With DFT (r2SCAN), we obtain for the (112) surface of Ba4AgCu3S4F4 (space group P-42m) a specific surface energy of 0.5 J/m^2.

With PBE0, we obtain for tetragonal LaVO4 (space group I41/amd) a calculated band gap E_g of 5.4 eV. Experiment gives LaVO4 (monoclinic monazite, P21/c) a band gap of 3.5 eV (powder).